Sc2TeSe2 (space group Immm)
functional: HSE06
calculated E_gap: 1.4 eV

monoclinic Y2WO6
functional: phonons at Γ and the response to a field (r²SCAN)
static dielectric constant used in AMSET: 19.9
effective polar phonon energy: 69 meV

Zn2GeSiAs4 (space group I-4)
functional: DD-r²SCANH with spin-orbit coupling
calculated E_gap: 1.3 eV

RbPtAg (space group Aem2)
functional: r²SCAN+rVV10
formation energy from the elements: -0.1 eV/atom

SrCa4O5 (space group C2/m)
functional: r2SCAN
calculated density: 3.77 g/cm³
decomposition energy (negative if stable): 20 meV atom⁻¹
cohesive energy: 5.58 eV/atom

ZrGe2O6 (space group P-31m), temperature: 300
functional: HSE06
lattice part of the thermal conductivity parallel to c at room temperature (Boltzmann transport theory, HSE06 hybrid DFT): 15.54 W m⁻¹ K⁻¹

SrPd4Al8 (space group I4/mmm)
functional: revTPSS
calculated density: 5.68 g/cm³
D(E_F): 0.26 per eV per atom

NdS2 (space group P21/c)
functional: r²SCAN with independent particles and HSE06's gap
polarization-dependent absorption edge shift: 0.24 eV
IPA optical dielectric constant: 7.93
photovoltaic efficiency limit for an absorber thickness of 30 nm: 1.61 %
α(589 nm): 0.09 per μm

Mn2VAl (space group Fm-3m)
functional: r2SCAN
formation energy from the elements: -0.4 eV/atom

chalcopyrite ZnSnP2
functional: Boltzmann equation in r²SCAN
proportion of κ_L due to wave-like phonon tunnelling at room temperature (Boltzmann equation, r2SCAN): 0.45 %
max-to-min anisotropy ratio of the phonon thermal conductivity at room temperature from r²SCAN BTE calculations: 1.02
300 K lattice thermal conductivity (LTC) in the lowest-κ direction from r2SCAN Boltzmann transport calculations: 37.85 W m⁻¹ K⁻¹
average relative linewidth ⟨Γ/ω⟩ at room temperature from the r2SCAN phonon Boltzmann equation: 0.36 %
mean κ_lat at room temperature obtained by solving the phonon Boltzmann equation with r2SCAN force constants: 38.13 W m⁻¹ K⁻¹
lab value: thermal conductivity 4.2 W/(m K) (polycrystal, 300 K, flash thermal diffusivity)

CaSeO3 (space group P2_1/c)
functional: HSE06
calculated E_gap: 5.8 eV

NaSn4S8 (space group C2/m)
functional: r²SCAN+rVV10, from the Fermi surface
⟨ħω_p⟩: 2.45 eV